Calculated properties

Crystal; Space group; System; Theory; Remark; Result; expt.
NaCoF4; Cmmm; (010) surface, 3.6 Å film; PET-OMat-S (machine-learned potential); -; surface formation energy 0.20 J/m2; -
Sb4Ga2Se6Te3; Cm; 2D form, layer number N = 1; PBE+D3(BJ); -; directionally averaged hole effective mass (harmonic mean) 0.525 mₑ; -
Al3PN2; Cmc21; -; PET-OMAD-S (machine-learned potential); -; softest optical mode frequency at q = 0 (negative if unstable) 167.9 cm⁻¹; -
tetragonal SrHfO3; -; -; PBE; -; formation energy -3.45 eV atom⁻¹; SrHfO3 (Pnma): formation enthalpy -3.6969 eV/atom (298 K)
GdVO4; I41/amd; (110) surface plane, 10.3 Å thin film; LAK; -; largest single-site spin moment (m_max) 6.703 μB; -
Bi3SbSe2Te4; Cm; -; PBEsol; without LO-TO splitting; highest phonon wavenumber at q = 0 (without LO–TO splitting) 162 cm⁻¹; -
hexagonal ZnIn2S4; P63mc; Fe substituting for Zn, substitution level 1/6; PBE+D3(BJ); doubtful: the moment doesn't fit the electron count, so bands are partly filled on this k-mesh; "total magnetic moment per cell 4.125 μB; largest single-site spin moment (m_max) 3.208 μB"; -
Si5GeP6; -; 2D form; r²SCAN; doubtful: the result may have an error that comes from the set-up or the analysis; ionization energy 6.05 eV; -
Pb4SnSe5; I4/mmm; -; r²SCAN; -; conduction-band effective mass 0.14 mₑ; -
KNaF2; R-3m; (11-20) surface plane, 7.0 Å thin film; HSE06@PBE; -; calculated electronic band gap 6.83 eV; -
Ta2C; -; slab cut parallel to the (10-10) plane, approx. thickness 8 Å, W instead of the outermost Ta; PBE; -; "average distance from each atom to its closest neighbor 2.132 Å; out-of-plane distance between the outermost atoms 6.441 Å; separation between a replacement atom and the closest atom in the rest of the thin film 2.051 Å"; -
zinc-blende HfC; -; -; PET-OMAD-S (machine-learned potential); -; formation energy -0.24 eV atom⁻¹; HfC (B1, Fm-3m): formation enthalpy -230.3 kJ/mol, or -1.193 eV/atom (298 K)
Al3GaO6; Cm; -; HSE06@PBE; -; calculated electronic band gap 5.43 eV; Al3GaO6 (alloy, R-3c): band gap 7.88 eV (film, XPS energy-loss onset)
orthorhombic SrCuO2; -; (001) surface plane, 8.0 Å thin film; PBE; -; ionization energy 3.94 eV; -
Li5TiNAs2; P4/mmm; -; PBEsol; -; DOS within ~0.4 eV of EF 0.183 states/eV per atom; -
Na2Mn2PAs; P4mm; O substituting for P, substitution level 1/4; PBEsol; -; substitution energy E_sub -0.47 eV; -